DFT results

In4N3As in P3m1 (-3.6% uniaxial strain along [0001]) was studied in HISS, where its theoretical band-gap energy equals 0.00 eV.
SrB2SiS6 in P1 was studied in vdW-DF3-opt1, where its hole effective mass (harmonic mean over directions) equals 1.308 m_0.
Within PBEsol+D3(BJ), MgZnO2 in P-4m2 (-1% uniaxial strain along [001]) is found to have a theoretical band-gap energy of 1.91 eV. Experimentally, Mg0.5Zn0.5O (alloy) has a band gap of 4.5 eV (film).
CoNi3Si8 in Pm-3m (-1.5% uniaxial strain along [110]) was studied in r2SCAN meta-GGA, where its average DOS within approximately ±0.4 eV of the Fermi level equals 0.138 states/eV per atom, its ΔE vs. the undeformed cell equals 1.809 meV atom⁻¹ and its axial stress under uniaxial loading (tensile positive) equals -3.295 GPa.
Within r2SCAN meta-GGA, Na2YAsO4 in P2/m is found to have a m_e* of 0.47 m_0.
Sc2InAl2N5 in R-3m (-3.6% biaxial strain in the (0001) plane) was studied in DFT (PBEsol), where its ΔE vs. the undeformed cell equals 47.97 meV atom⁻¹ and its average in-plane normal stress (+ tensile, − compressive) equals -21.76 GPa.
Within rVV10, Bi3AsSe6 in R3m (+2% biaxial strain in the (0001) plane, other dimensions held) is found to have a ΔE vs. the undeformed cell of 7.453 meV atom⁻¹ and an average in-plane normal stress (+ tensile, − compressive) of 2.013 GPa.
MgYCo4 in F-43m was studied in DFT-LDA (remark: doubtful), where its mean atomic volume equals 13.0 A^3/atom.
Within mTASK, HgMoO4 in C2/c is found to have a theoretical band-gap energy of 3.09 eV.
Within MACE-MPA-0 (machine-learned potential), Ba2PdO4 in Cmmm is found to have a mean atomic volume of 20.2 A^3/atom.
Within r2SCAN meta-GGA, SrNbNO2 in I4cm (+1% uniaxial strain along [110]) is found to have a ΔE vs. the undeformed cell of 1.024 meV atom⁻¹ and an axial stress under uniaxial loading (tensile positive) of 2.429 GPa.
Within DFT-LDA, LaGe in Pnma (remark: doubtful: it includes the strain energy of another functional's geometry) is found to have an E_f of -0.84 eV per atom.
Within CHGNet 0.3.0 (machine-learned potential), Si7C in P-4m2 (+0.5% biaxial strain in the (001) plane) (remark: doubtful: it relaxed to a cell whose proportions differ from the given one's by over 8%) is found to have a ΔE vs. the undeformed cell of 0.119 meV atom⁻¹ and an average in-plane normal stress (+ tensile, − compressive) of 0.217 GPa.
Ga7P2As4Sb in R3m was studied in r2SCAN+rVV10 (remark: doubtful: the gap is so narrow that the bands may be inverted), where its m_e* equals 0.19 m_0.
FeRuRhGe in F-43m was studied in r2SCAN meta-GGA, where its net magnetic moment μ equals 1.16 μB/atom.
Pb6S5Te in C2/m was studied in PET-OMAD-S (machine-learned potential), where its lowest optical phonon frequency at Γ (imaginary shown as negative) equals 15.37 1/cm.
NaAlSi in P4/nmm was studied in PET-OMAD-S (machine-learned potential), where its mean atomic volume equals 20.5 A^3/atom. When NaAlSi (P4/nmm) is measured, the volume is 21.03 Å³/atom (diffraction).
Within HSE06 hybrid DFT, Rb2LiBi in Cmcm (-2% biaxial strain in the (001) plane) (remark: without LO-TO splitting) is found to have a highest-frequency Γ mode without LO–TO splitting of 419 1/cm.
Within PBEsol+D3(BJ), SrZnO2 in R-3m (+2.4% biaxial strain in the (0001) plane, other dimensions held) is found to have a ΔE vs. the undeformed cell of 7.268 meV atom⁻¹ and an average in-plane normal stress (+ tensile, − compressive) of 2.731 GPa.
SrAlB2O6 in R-3 was studied in r2SCAN meta-GGA, where its E_f equals -2.75 eV per atom.
Within DFT (PBEsol), SrMg2SbBi in P3m1 is found to have a hole effective mass (harmonic mean over directions) of 0.158 m_0, an arithmetic mean of the Voigt and Reuss shear moduli of 25.21 GPa, an E_Hill of 62.10 GPa, a stiffness matrix element C11 of 74.71 GPa and a stiffness matrix element C12 of 24.67 GPa.
ZnAlPO in Pca21 was studied in PBEsol+D3, where its theoretical minimum direct band gap equals 1.351 eV.
BaSbAsO6 in P312 (at 8 GPa) was studied in HSE06 hybrid DFT, where its mean atomic volume equals 13.6 A^3/atom.
Within DFT (PBEsol), YSeF in Pnma is found to have a static ε_r of 13.1.